Simulation summary

Crystal, Space group, Functional, Volume per atom [Å3/atom], experimental value
AuIn4, Ccce, GGA-PBE, 25.9, -
Bi2Sb4Se6Te3, C2/m, PET-OMat-S+D3(BJ) (machine-learned potential), 28.8, -
BiHfSrSb5, P4/mmm, DFT-LDA, 26.5, -
Ga4Ni3, C2/m, GGA-PBE, 14.8, Ga4Ni3 (Ia-3d): volume = 13.27 Å³/atom (diffraction)
rock-salt lithium iodide, -, GGA-PBEsol, 25.9, volume = 27.00 Å³/atom (diffraction)
NiO2 (nickel dioxide), I4/m, PET-MAD-S 1.6 (machine-learned potential), 10.3, -
MoW, C2/m, EAM (force field), 15.8, -
C11b Zr2Cu, -, r²SCAN, 19.3, volume = 19.33 Å³/atom (diffraction)
monoclinic trinickel tetraselenide, -, GGA-PBE, 16.9, volume = 16.79 Å³/atom (diffraction)
Hg3MgO4, P3m1, DFT-LDA, 15.4, -
BiSbAsPO8, Pm, SevenNet-l3i5 (machine-learned potential), 14.9, -
B3C6P2N, P1, PET-OMAD-S (machine-learned potential), 7.4, -
NbHfB4, Immm, GGA-PBEsol, 9.4, -
ScRuGe, P-62m, PET-OMAD-S (machine-learned potential), 15.7, -
Hg2PBr, R3m, GGA-PBE, 31.8, -
L12 TiCo3, Pm-3m, GGA-PBEsol, 11.1, volume = 11.38 Å³/atom (diffraction)